First-principles data

Formula; Symmetry; System; Method; Remark; Result; experiment
Hg2PdCu3; P-3m1; -; rSCAN; doubtful: it includes the strain energy of another functional's geometry; energy of mixing from PdCu and HgCu in the Pm-3m structure -40.48 meV/atom; -
Sr2GeN2F2; P-3m1, #164; -; DFT (PBEsol); -; "elastic constant C33 138.4 GPa; elastic constant C44 3.54 GPa; Poisson's ratio (Hill average) 0.405"; -
Ag-Pt-Zn compound Ag3Pt4Zn; I4/mmm, #139; in the unit cell of Mg3Pt4Zn; r2SCAN meta-GGA; -; "mean distance to the nearest neighbour 2.693 Å; mean distance from the Ag site to its 12 nearest neighbours 2.799 Å"; -
Mg-Cu-Al compound Mg4CuAl; I422, #97; -; HSE06 hybrid DFT; -; lowest optical phonon at the zone centre (negative if imaginary) 111.6 cm⁻¹; -
C40 chromium disilicide; -; -; GW (G0W0 from HSE06); -; theoretical band gap 0.78 eV; band gap 0.3 eV (approximate value)
PbCd3S3Te; P3m1, #156; -; optB88-vdW; -; hole mass (harmonic mean over directions) 0.323 m_e; -
Zn2CaS2Te; P3m1, #156; -; PET-MAD-S 1.6+D3(BJ) (machine-learned potential); -; formation energy -1.18 eV/atom; -
Sc-Ru-In compound Sc2RuIn; P4/mmm, #123; pressurized to 4.5 GPa; DFT (PBEsol); -; volume 18.1 Å³/atom; Sc2RuIn (P4/mmm) at ambient pressure: volume 19.23 Å³/atom (293 K, diffraction)
Hf3ZrSn2; P-4m2; -; PET-OMat-S (machine-learned potential); without LO-TO splitting; highest zone-center phonon frequency 210 cm-1; -
MgAgCl3 (magnesium silver chloride); P-31m, #162; -1.2% isotropic strain within the (11-20) plane; DFT (PBEsol); -; "energy relative to the unstrained cell 0.802 meV/atom; mean in-plane stress, positive in tension -0.487 GPa"; -
HfMoSe2Te2; P-6m2; -; rVV10; without LO-TO splitting; highest zone-center phonon frequency 297 cm-1; -
PbSnAu2Ag2O4; C2, #5; +0.5% isotropic strain within the (001) plane; DFT (PBEsol); -; "energy relative to the unstrained cell 0.177 meV/atom; mean in-plane stress, positive in tension 0.338 GPa"; -
Ga4P2AsSb; P3m1, #156; -; PET-OMat-S (machine-learned potential); -; bulk modulus 59 GPa; -
InGeAlTe3; P3m1; -; DFT (PBEsol); -; "elastic constant C33 47.89 GPa; elastic constant C44 30.90 GPa; Drude plasma energy (along c) 3.280 eV; resistivity times mean free path, ρλ (mean over directions) 35.35 10⁻¹⁶ Ω m²; resistivity times mean free path, ρλ (in the basal plane) 38.99 10⁻¹⁶ Ω m²; resistivity times mean free path, ρλ (along c) 29.79 10⁻¹⁶ Ω m²"; -
Mg3Zn2O5; C2/m; +1.5% biaxial strain in the (010) plane, other dimensions held; rigid-ion Morse (force field); -; lowest optical phonon at the zone centre (negative if imaginary) 136.9 cm⁻¹; -
Pd3PtSn4; Pm; -; rMS-RPBEl; -; "density of states within about 0.4 eV of the Fermi level 0.262 states/eV per atom; energy of mixing from PdSn and PtSn in the Pnma structure -8.182 meV/atom"; -